Compound & Space group & System & lab value & Functional & Remark & Valence band maximum below the vacuum level [eV] \\
\hline
monoclinic In3Se2S & Cm, monoclinic & ultrathin sheet, 2 ML & - & PBE+D3 & doubtful & 5.64 \\
tetragonal SnO2 & I4/m, tetragonal & (100)-oriented surface, film thickness 16.0 Å & SnO2 (P42/mnm): ionisation energy 7.9 eV & PBEsol & - & 7.18 \\
WSTe & P63mc & sheet, 1 layer & - & PBE & doubtful & 4.26 \\
MoSe2 & - & ultrathin sheet & - & HSE06 & - & 5.70 \\
trigonal WSSe & P-3m1, trigonal & ultrathin sheet, 5 ML & - & vdW-DF-cx & doubtful & 4.60 \\
4H-GaSe & - & ultrathin sheet, 1-layer-thick film & GaSe (P-6m2): ionisation energy 5.4 eV (ultraviolet photoemission in ultrahigh vacuum) & PBE+D3(BJ) & - & 5.87 \\
trigonal ordered SnSe0.5S1.5 & P-3m1, trigonal & ultrathin sheet, 1-layer-thick film & - & LDA & - & 6.64 \\
Mg5S4Se & R3m & (11-20) surface, 8.1 Å film & - & r2SCAN & - & 6.57 \\
orthorhombic Ga3As2Sb & Imm2, orthorhombic & (010)-oriented surface, film thickness 6.3 Å & - & LDA & - & 4.78 \\
AlIn4GaSe6 & - & sheet & - & PBE & doubtful & 5.82 \\
SrCl2 & - & (010) slab, ~13 Å thick, outermost Cl replaced by I & - & PBE & - & 6.73 \\
trigonal ordered Sc0.5Ga0.5N & P3m1, trigonal & (11-20)-oriented surface, film thickness 8.5 Å & - & LDA & - & 4.66 \\
antifluorite Rb2S & Fm-3m, cubic & (111)-oriented surface, film thickness 4.5 Å & - & PBE & - & 2.86 \\
trigonal YOF & - & (0001)-oriented surface, film thickness 18.8 Å & - & PBE & - & 6.09 \\
InAgTe2 & P-421m & (100) surface, 3.7 Å film & - & PBEsol & - & 4.94 \\
monoclinic ordered Sc0.25Al0.75N & Cm, monoclinic & (010)-oriented surface, film thickness 6.4 Å & - & PBEsol & - & 5.08 \\
monoclinic ordered Ge0.5Si0.5O2 & Pc, monoclinic & (010)-oriented surface, film thickness 15.3 Å & - & PBEsol & - & 6.74 \\
monoclinic NaSbO2 & C2/c, monoclinic & (110)-oriented surface, film thickness 9.2 Å & - & SCAN & - & 4.21 \\
ScAlN2 & P4/mmm & (110) surface, 8.7 Å film & - & r2SCAN & - & 3.79 \\
orthorhombic AgInS2 & Pna21, orthorhombic & (110)-oriented surface, film thickness 10.6 Å & - & PW91 & - & 5.86 \\
MgSnIBr5 & - & ultrathin sheet & - & HSE06 & doubtful & 7.63 \\
orthorhombic Nb2O5 & Pmmn, orthorhombic & (010)-oriented surface, film thickness 19.3 Å & Nb2O5 (phase not stated): ionisation energy 7.79 eV & rSCAN & - & 6.14 \\
orthorhombic HInO2 & Pmn21, orthorhombic & (100)-oriented surface, film thickness 9.9 Å & - & HSE06@PBE & - & 7.84 \\
BAs & - & ultrathin sheet & - & PBE & - & 4.91 \\